First-principles data

- ordered Ga0.75In0.25N (space group No. 65), with the lattice vectors of Sc3InN4: TPSS computed bandgap energy 0.00 eV; vs lab value: Ga0.75In0.25N (alloy, wurtzite, P63mc): band gap = 2.71 eV (film, spectroscopic ellipsometry)
- OsTcO6 (space group P4/mmm), +1.5% uniaxial strain along [001]: GGA-PBEsol atomic volume 13.1 A^3/atom
- Hf2Ta (space group P-3m1): GGA-PBE electronic density of states near the Fermi level (within about 0.2 eV) 1.346 states/eV per atom
- Ga2O2Se (space group I4/mmm): LDA density 6.454 g/cm3, mean nearest-neighbour (NN) spacing 2.182 Å, unit cell dimension a 3.498 Å, lattice constant c 10.53 Å, average of the 4 shortest interatomic distances from the Ga site 1.975 Å
- TiVO4 (space group No. 65), under biaxial strain of -1.2% in the (100) plane: PET-OMat-S (machine-learned potential) energy relative to the unstrained structure 5.261 meV/atom, average in-plane normal stress (+ tensile, − compressive) -6.886 GPa
- BST 50/50 (space group No. 8): GGA-PBEsol formation enthalpy -3.25 eV/atom
- K2NiF4-type distrontium stannate (space group No. 139), under biaxial strain of +1.6% in the (110) plane: HSE06@PBE computed E_g^dir 4.635 eV; vs lab value: unstrained Sr2SnO4 (Cmce): optical gap = 4.6 eV (roughly, at an unstated temperature, by optical absorption)
- tetragonal platinum monosulfide, [110]–[001] shear strain: +3.6%: HSE06@PBE computed bandgap energy 1.56 eV; vs lab value: unstrained PtS (tetragonal, B17, P42/mmc): optical gap = 0.8 eV (polycrystal)
- Ge2As2Te5 (space group No. 156): rVV10 density 5.890 g/cm3, mean nearest-neighbour (NN) spacing 2.900 Å, unit cell dimension a 4.219 Å, lattice constant c 34.13 Å; vs lab value: Ge2As2Te5 (trigonal, P-3m1): density = 6.3 g/cm³ (X-ray density)
- MgInAlO4 (space group No. 160), under 6 GPa pressure: GGA-PBEsol CBM effective mass 0.31 m0
- ordered Sn0.125Si0.375Ge0.5 (space group No. 38), under biaxial strain of -2% in the (001) plane: CHGNet 0.3.0 (machine-learned potential) (remark: without LO-TO splitting) highest Γ-point phonon frequency 276 cm⁻¹
- HfZr2Nb2O10 (space group No. 166), under biaxial strain of -1% in the (0001) plane: SevenNet-0 (machine-learned potential) atomic volume 10.9 A^3/atom
- Al4PAs2Sb (space group No. 38): GGA-PBE (remark: doubtful) ε_∞ (isotropic average) 9.915, direction-averaged n(0) 3.149
- FeB-type TiSi (space group Pnma), +2% uniaxial strain along [001]: r²SCAN distance from silicon to the furthest atom in its first coordination sphere 2.772 Å, ⟨ε_⊥⟩ -0.416 %
- ordered Mg0.5Zn0.5Se (space group No. 156), uniaxial strain ε = +1% along [1-100]: PBEsol+U low-frequency dielectric constant 8.8
- YTaS4 (space group C2/c): HSE06@PBE computed bandgap energy 1.49 eV
- FeCoB2 (space group I-4m2): GGA-PBEsol density 7.356 g/cm3, mean nearest-neighbour (NN) spacing 1.941 Å, unit cell dimension a 2.908 Å, lattice constant c 14.56 Å, average of the 7 shortest interatomic distances from the Fe site 2.137 Å
- ordered In1.5Ga0.5O3 (space group No. 148), R-3 ordering, 12% unlike pairs: WC (remark: doubtful: it includes the strain energy of another functional's geometry) formation enthalpy -1.68 eV/atom
- RbAgCl2 (space group No. 164): HSE03 computed bandgap energy 3.79 eV
- molybdic oxide, 2D sheet: vdW-DF computed bandgap energy 1.77 eV
- stannous oxide (space group No. 31), uniaxial strain ε = -1% along [001]: PBE+D3(BJ) (remark: doubtful) cell length b 5.738 Å, lattice constant c 3.829 Å, distance from oxygen to the furthest atom in its first coordination sphere 2.171 Å
- Fe2S3O12 (space group R-3), -2% biaxial strain in the (0001) plane: GGA-PBEsol atomic volume 12.7 A^3/atom; vs lab value: unstrained Fe2S3O12 (R-3): volume = 12.77 Å³/atom (diffraction)
- RbK2Mn2F7 (space group I4/mmm): r²SCAN (remark: not the ground state) largest single-site spin moment (m_max) 4.204 μ_B
- fluorite-type CoSi2 (space group Fm-3m): optB88-vdW atomic volume 12.9 A^3/atom; vs lab value: volume = 12.87 Å³/atom (diffraction)